Computed values

[PBE] Sc5Co2C7 (Cmmm, no. 65): E_form = -0.32 eV atom⁻¹
[PBE] YMn2O4 (C2/c, no. 15) (remark: not the ground state): E_form = -2.20 eV atom⁻¹
[LDA] ScNbSe2Te2 (P-6m2) (remark: doubtful: it includes the strain energy of another functional's geometry): E_form = -0.77 eV atom⁻¹
[PBE] Nd3CoAlS7 (P63, no. 173): E_form = -1.85 eV atom⁻¹
[PBE] LiNbS3 (R3c, no. 161): E_form = -0.94 eV atom⁻¹
[PBEsol+D3(BJ)] MgZnGa4O8 (F-43m, no. 216) (remark: doubtful: it includes the strain energy of another functional's geometry): E_form = -2.09 eV atom⁻¹
[r²SCAN] Pb3ZrTi2O9 (P4/mmm, no. 123): E_form = -2.60 eV atom⁻¹
[PBE+D3(BJ)] TiIn2Bi2As (P-6m2, no. 187) (remark: not the ground state): E_form = 0.20 eV atom⁻¹
[PBE] FeNi3B4 (Pm, no. 6) (remark: doubtful: it includes the strain energy of another functional's geometry): E_form = -0.29 eV atom⁻¹
[PET-OMAD-S (machine-learned potential)] ordered Sc0.8In0.2N (R-3m, no. 166): E_form = -1.63 eV atom⁻¹
[r²SCAN] NiCu (Pm-3m, no. 221) (remark: doubtful: it includes the strain energy of another functional's geometry): E_form = 0.13 eV atom⁻¹
[PET-MAD-S 1.6 (machine-learned potential)] TcN (P63/mmc): E_form = -0.02 eV atom⁻¹
[LDA] Ru2CoPtAl4 (Cmmm, no. 65) (remark: doubtful: it includes the strain energy of another functional's geometry): E_form = -0.76 eV atom⁻¹
[PBE+U] Gd3WB6Si (Cmcm, no. 63): E_form = -0.47 eV atom⁻¹
[r²SCAN] HfGeN2 (P4/mmm, no. 123): E_form = -0.62 eV atom⁻¹
[PET-OMat-S (machine-learned potential)] fluorite HfH2 (Fm-3m, no. 225): E_form = -0.50 eV atom⁻¹; vs observed: HfH2 (I4/mmm): formation enthalpy -142 kJ/mol (H2 reaction calorimetry at 334 K)